Simulation summary

Task: estimate the DFT-PBEsol result for monoclinic NbSrP2O8 (No. 12) (remark: without LO-TO splitting).
Answer: highest optical phonon frequency at Γ 1171 1/cm

Q: What does optB88-vdW give for tetragonal Ru2ScP2 (No. 139) (remark: without LO-TO splitting)?
A: The highest optical phonon frequency at Γ is 490 1/cm.

Task: estimate the DFT-PBEsol result for bismuth-I (+1.6% (11-20) biaxial strain) (remark: without LO-TO splitting).
Answer: highest optical phonon frequency at Γ 98 1/cm
Measurements on unstrained Bi (rhombohedral (A7), R-3m) find a highest zone-centre phonon of 98 cm⁻¹ (Raman).

Task: estimate the SevenNet-0 (machine-learned potential) result for cubic KLiSO4 (lithium potassium sulfate) (No. 216) (remark: without LO-TO splitting).
Answer: highest optical phonon frequency at Γ 1081 1/cm

Task: estimate the rVV10 result for NiS2 (P-3m1) (remark: without LO-TO splitting).
Answer: highest optical phonon frequency at Γ 327 1/cm
Measurements on NiS2 (Pa-3) find a highest zone-centre phonon of 490 cm⁻¹ (Raman).

Q: What does PBEsol+D3(BJ) give for In3GaP4 (P3m1) (remark: without LO-TO splitting)?
A: The highest optical phonon frequency at Γ is 371 1/cm.

Q: What does DFT-PBEsol give for La2NiGaC (P4/mmm) (remark: without LO-TO splitting)?
A: The highest optical phonon frequency at Γ is 812 1/cm.

Q: What does DFT-r2SCAN give for rhombohedral Ni3PtO6 (No. 146) (+3% (0001) biaxial strain) (remark: without LO-TO splitting)?
A: The highest optical phonon frequency at Γ is 611 1/cm.